Simulation summary

## Al$_3$Ga$_3$As$_2$Sb$_4$ [P3m1]
r2SCAN results
a: 4.238 Å
lattice parameter c: 20.98 Å
density ρ: 4.717 g cm⁻³
mean nearest-neighbour distance: 2.565 Å
shortest bond length from As to its first coordination sphere: 2.467 Å
maximum first-shell bond length around arsenic: 2.560 Å

## 15R-silicon carbide, +1.6% uniaxial deformation along [1$\bar{1}$00]
r2SCAN results
a: 3.112 Å
lattice parameter c: 37.72 Å
density ρ: 3.187 g cm⁻³
mean nearest-neighbour distance: 1.889 Å
shortest bond length from C to its first coordination sphere: 1.889 Å
maximum first-shell bond length around carbon: 1.904 Å
observed: unstrained SiC (15R, R3m): a = 3.079, c = 37.78 Å, density = 3.21 g/cm³

## MoTaN [P4/nmm], -1% uniaxial deformation along [001]
r2SCAN results
a: 3.089 Å
lattice parameter c: 7.751 Å
density ρ: 13.06 g cm⁻³
mean nearest-neighbour distance: 2.186 Å
shortest bond length from N to its first coordination sphere: 2.174 Å
maximum first-shell bond length around nitrogen: 2.246 Å
observed: unstrained MoTaN (P4/nmm): a = 3.081, c = 7.8 Å (diffraction)

## MoTa$_2$Ge$_2$Si$_4$ [C2], 6 GPa
r2SCAN results
a: 4.719 Å
unit-cell parameter b: 8.263 Å
lattice parameter c: 6.549 Å
density ρ: 9.305 g cm⁻³
mean nearest-neighbour distance: 2.543 Å
shortest bond length from Mo to its first coordination sphere: 2.544 Å

## hexachlorobenzene (C$_6$Cl$_6$), (100) in-plane biaxial strain of +0.5%
HSE06+D3 results
a: 8.178 Å
unit-cell parameter b: 3.961 Å
lattice parameter c: 16.80 Å
density ρ: 1.950 g cm⁻³
mean nearest-neighbour distance: 1.547 Å
shortest bond length from C to its first coordination sphere: 1.397 Å

## Zn$_3$Ni$_6$V$_2$Ta [Cmmm]
r2SCAN results
a: 3.694 Å
unit-cell parameter b: 11.13 Å
lattice parameter c: 7.001 Å
density ρ: 9.588 g cm⁻³
mean nearest-neighbour distance: 2.505 Å

## Ag$_3$Cu$_3$La$_2$Sr [P$\bar{6}$2m]
r2SCAN results
a: 7.850 Å
lattice parameter c: 3.928 Å
density ρ: 6.968 g cm⁻³
mean nearest-neighbour distance: 2.811 Å
shortest bond length from La to its first coordination sphere: 3.252 Å
maximum first-shell bond length around lanthanum: 3.281 Å

## YLaCN$_2$O$_2$ [P3m1]
HSE06 results
a: 3.852 Å
lattice parameter c: 8.279 Å
density ρ: 4.681 g cm⁻³
mean nearest-neighbour distance: 1.828 Å